* Al3BAs4 (11-20) surface in R3m, no. 160, film 7.7 angstroms in thickness: LDA electron affinity 4.53 eV
* Mg3Zn2O5 in R-3m, Al substituting for Zn, 1 in 14: PBE (remark: doubtful: it includes the strain energy of another functional's geometry) substitution energy -2.06 eV
* Cr3Te4 in C2/m, no. 12: PBE net moment 1.42 μB/atom; vs measured: saturation moment per atom 0.986 μB (monoclinic)
* rock-salt InP in Fm-3m, no. 225: r2SCAN density of states within about 0.2 eV of the Fermi level 0.483 states/eV per atom, mean Fermi velocity 7.120 10⁵ m/s
* SnMg4GeSi2N8 in P1, no. 1: rVV10 mean electron mass 0.29 m_e
* Zn2CdO3 in P63mc, no. 186, neutral vacancy on the oxygen sublattice (next to 1 Cd and 3 Zn), 36 atoms per supercell, pure elements as reference: PBE+D3 (remark: doubtful: it includes the strain energy of another functional's geometry) defect formation energy 3.09 eV
* ordered Sn0.25Si0.75C in P3m1, no. 156, neutral vacancy on the tin sublattice, 32-atom supercell, -1.5% in-plane biaxial strain, (0001)-oriented in the ordered crystal's frame, pure-element reservoirs: PBE+D3 (remark: doubtful: it includes the strain energy of another functional's geometry) defect formation energy 2.81 eV
* C15 HfFe2 in Fd-3m: PBE lattice constant a 6.991 Å; vs measured: a = 7.028 Å (C15, 298 K)
* PtSnSSe3 in P3m1, no. 156, nitrogen incorporated on the sulfur sublattice, 1 out of 4: MACE-MPA-0 (machine-learned potential) (remark: doubtful: it includes the strain energy of another functional's geometry) substitution energy 2.50 eV
* GaAl5In6P10As2 in P1, no. 1: LDA (remark: doubtful: it includes the strain energy of another functional's geometry) energy of formation -0.36 eV/atom
* Cu2InAlS4 in I-4, Co substituting for Cu (site 1 of 2), 1 in 8: PBE substitution energy 1.05 eV
* GaIn2As3 in P3m1, no. 156, silicon incorporated on the indium sublattice (site 1 of 2), 1 out of 8: PBE theoretical gap between filled and empty levels 0.000 eV
* Ga3AsSb2 in Cm, no. 8, zinc incorporated on the gallium sublattice (next to 2 As and 2 Sb), 1 out of 15: PBEsol theoretical gap between filled and empty levels 0.000 eV
* ordered In0.4Ga0.6As (100) surface in C2, no. 5, film 18.5 angstroms in thickness: HSE06@PBE theoretical band gap 1.40 eV; vs measured: In0.4Ga0.6As (alloy, F-43m): band gap 0.9 eV (polycrystal, direct, n-type, extrapolated to 0 K, optical absorption)
* powellite (MoCaO4), (001)-oriented surface, film 8.7 angstroms in thickness: PBE mean distance to the nearest neighbour 1.887 Å, distance between the film's outermost nuclei 7.680 Å, shortest distance between two atoms 1.761 Å
* hexagonal MoTe2, ultrathin sheet, 4-layer stack: HSE06 electron affinity 3.86 eV; vs measured: MoTe2 (P63/mmc): electron affinity 4.14 eV (film, 5.6 nm, UPS valence edge combined with the Tauc gap)